First-principles data

GGG (Gd3Ga5O12), based on the r2SCAN crystal structure | CAM-B3LYP | calculated least direct gap 8.34 eV; vs experiment: band gap = 5.66 eV (single crystal, spectroscopic ellipsometry and transmittance)
NaAsSe2 in Pbca, on the r2SCAN+rVV10 structure | G0W0@r2SCAN, plus r2SCAN's shift by spin-orbit coupling | calculated least direct gap 1.98 eV; vs experiment: NaAsSe2 (gamma, monoclinic Pc): band gap = 1.87 eV (powder, 300 K, diffuse reflectance)
Ag8GeS6 in Pna21 | HSEsol | calculated least direct gap 1.47 eV; vs experiment: band gap = 1.39 eV (single crystal, photocurrent quantum yield spectra)
TlInP2Se6 in P-1 | PBE0 (remark: it relaxed far from the starting structure) | calculated least direct gap 3.17 eV
Li2SiO3 in Cmc2_1, based on the r2SCAN crystal structure | DD-r2SCANH | calculated least direct gap 9.96 eV
ZnAl2O4 spinel in Fd-3m | vdW-DF3-opt2 | calculated least direct gap 4.01 eV
PrLuSe3 in Cmcm | B3LYP (remark: 4f levels left out) | calculated least direct gap 2.17 eV
pyrochlore Yb2Ti2O7 | hybrid DFT (HSE06) | calculated least direct gap 4.14 eV
Nd2Zr2O7 in Fd-3m | r2SCAN+rVV10 (remark: 4f levels left out) | calculated least direct gap 4.06 eV
rock-salt NaBr in Fm-3m, using the r2SCAN-rVV10 relaxed structure | QSGW | calculated least direct gap 8.28 eV; vs experiment: band gap = 7.1 eV
In4(P2S6)3 in P2_1/c, using the r2SCAN-rVV10 relaxed structure | G0W0@r2SCAN, plus r2SCAN's shift by spin-orbit coupling | calculated least direct gap 2.96 eV
HgSb4S8 in C2/c, using the r2SCAN-rVV10 relaxed structure | B3LYP (remark: it relaxed far from the starting structure) | calculated least direct gap 2.30 eV
Tl4Nb2S11 in P-1, on the r2SCAN+rVV10 structure | evGW0 | calculated least direct gap 2.28 eV
SbTeI in C2/m, using the r2SCAN-rVV10 relaxed structure | LC-ωPBE | calculated least direct gap 5.57 eV
beta-CdTeO3 | r2SCAN, corrected for spin-orbit coupling | calculated least direct gap 3.13 eV
AlBr3 in P2_1/c | HSE06+D3 | calculated least direct gap 5.26 eV